With r2SCAN+D3(BJ), we obtain for orthorhombic lanthanum niobate (space group Cmc2_1) a calculated band gap of 3.43 eV. Measurements on LaNbO4 (monoclinic fergusonite, C2/c) find a band gap of 4.35 eV (powder, UV-vis diffuse reflectance).
Calculations on tetragonal diplatinum silicide with mBEEF yield a calculated band gap of 0.00 eV.
With HSE06, we obtain for Sc3AgRh2Ge3 (space group Amm2) a calculated band gap of 0.00 eV.
Calculations on the (100) surface of orthorhombic Al4InP2As3 (space group Imm2) (slab thickness = 4.0 Å) with HSE06 yield a calculated band gap of 2.34 eV.
With HSE06, we obtain for monoclinic Ta2ScLuO8 (space group C2) a calculated band gap of 5.45 eV.
Calculations on the (100) surface of Pd3Se (space group Cmcm) (11.5 Å film) with HISS yield a calculated band gap of 0.00 eV.
Calculations on the (110) surface of tetragonal InRuSc2 (space group P4/mmm) (slab thickness = 4.6 Å) with v2-sregTM yield a calculated band gap of 0.00 eV.
Calculations on the (110) surface of Sr5N2S2 (space group C2/m) (13.4 Å film) with optB88-vdW yield a calculated band gap of 0.66 eV.
Calculations on CaPdBi (space group Pnma) with HSE06 yield a calculated band gap of 0.00 eV.
With PBEsol, we obtain for tetragonal FeTlK2O4 (space group I-4) (remark: not the ground state) a calculated band gap of 0.00 eV.
With HSE06, we obtain for tetragonal Zn2CaSrCl8 (space group I-4) a calculated band gap of 5.89 eV.
Calculations on monoclinic Sn2HfS5Se (space group Cm) with r2SCAN+rVV10 yield a calculated band gap of 1.11 eV.